With r²SCAN0, we obtain for SnScGeSbSe<sub>5</sub> (space group P3m1) (-1% biaxial strain in the (0001) plane) a computed E<sub>g</sub> (direct) of 1.621 eV.

With WC, we obtain for Ru<sub>6</sub>NbTa (space group P4/mmm) a near-Fermi-level density of states (DOS, window half-width ≈ 0.2 eV) of 1.165 states/eV per atom.

With PBE+U, we obtain for ilmenite-type MnGeO<sub>3</sub> (space group R-3) a maximum spin magnetic moment on a single atom of 4.610 Bohr magnetons. Experimentally, it has an ordered moment of 4.6 μB (for Mn, at 4.2 K, by neutron diffraction, on a powder).

With WC, we obtain for ZnMgSe<sub>2</sub> (space group R-3m) (+1% uniaxial strain along [0001]) (remark: doubtful: the gap is so narrow that the bands may be inverted) an average electron effective mass of 0.21 m_e.